Calculations on Mo2SSe2Te (P3m1) (+1.5% biaxial strain in the (0001) plane) with PBE+D3(BJ) yield a cell parameter a of 3.348 Å, a unit cell dimension c of 12.71 Å, a ρ of 6.859 g/cm^3, an average nearest-neighbor distance ⟨dNN⟩ of 2.532 Å, a shortest S–X distance (X in the first shell) of 2.425 Å and a longest S–neighbour distance in the first coordination sphere of 2.425 Å. With DFT-PBE, we obtain for monoclinic Li2TaNbO6 (C2) ((001) biaxial strain, ε = -1.5%) a cell parameter a of 5.022 Å, a cell parameter along the b axis of 9.577 Å, a unit cell dimension c of 5.133 Å, a ρ of 5.275 g/cm^3, an average nearest-neighbor distance ⟨dNN⟩ of 1.988 Å and a shortest Nb–X distance (X in the first shell) of 1.957 Å. With DFT-PBEsol, we obtain for tetragonal SrPbTi2O6 (I-42m) a cell parameter a of 5.518 Å, a unit cell dimension c of 7.840 Å, a ρ of 6.770 g/cm^3 and an average nearest-neighbor distance ⟨dNN⟩ of 2.097 Å. Calculations on orthorhombic KCu2NbSe4 (Ama2) with DFT-PBE yield a cell parameter a of 7.806 Å, a cell parameter along the b axis of 19.23 Å, a unit cell dimension c of 5.720 Å, a ρ of 4.447 g/cm^3, an average nearest-neighbor distance ⟨dNN⟩ of 2.568 Å and a shortest Cu–X distance (X in the first shell) of 2.447 Å. In experiments on KCu2NbSe4 (Ama2), a = 7.645, b = 18.791, c = 5.663 Å (diffraction, on the paper's own axes).